InGa4AlN6 (space group Cm) by GFN1-xTB (tight binding) => shear modulus (Hill average) 45.54 GPa, Young's modulus (Hill average) 117.6 GPa, Poisson's ratio (Hill average) 0.291, Vickers hardness (empirical estimate) 6.876 GPa, longitudinal speed of sound in a polycrystal 5.463 km/s, transverse speed of sound in a polycrystal 2.966 km/s
CaZn2PAs (space group P2/m) by PET-MAD-S 1.6 (machine-learned potential) => bulk modulus 58 GPa
PbSi5 (space group P3m1) by MS2 => formation energy 0.28 eV per atom
4H-germanium (space group No. 194), (0001) biaxial strain, ε = +2.25% by Tersoff (force field) (remark: without LO-TO splitting) => highest zone-center phonon frequency 322 cm⁻¹ [experiment: unstrained Ge (Fd-3m): highest zone-centre phonon = 301 cm⁻¹ (Raman spectroscopy)]
InB2P3 (space group No. 156) by PET-MAD-S 1.6 (machine-learned potential) => lowest optical phonon at the zone centre (negative if imaginary) 32.92 cm⁻¹
cubic perovskite cesium cadmium fluoride by PET-OMat-S (machine-learned potential) => shear modulus (Hill average) 23.79 GPa, Young's modulus (Hill average) 62.11 GPa, elastic constant C11 92.51 GPa, elastic constant C12 33.53 GPa, elastic constant C44 20.60 GPa, Poisson's ratio (Hill average) 0.305 [experiment: shear modulus = 28.04 GPa (cubic perovskite, 298 K, Hill average of single-crystal elastic constants, ultrasonic pulse), C11 = 107.8 GPa (elastic wave velocities), C12 = 40.5 GPa (elastic wave velocities), C44 = 25 GPa (elastic wave velocities), Poisson's ratio = 0.307 (perovskite (cubic), 298 K, Hill average from single-crystal constants, ultrasonic pulse)]
Sc3Y2AlN6 (space group No. 12) by PET-MAD-S 1.6 (machine-learned potential) => lowest optical phonon at the zone centre (negative if imaginary) -125.8 cm⁻¹
ZnCdSeTe (space group No. 156), (11-20) biaxial strain, ε = +2% by Stillinger-Weber (force field) => energy relative to the unstrained cell 6.703 meV/atom, mean in-plane stress, positive in tension 1.891 GPa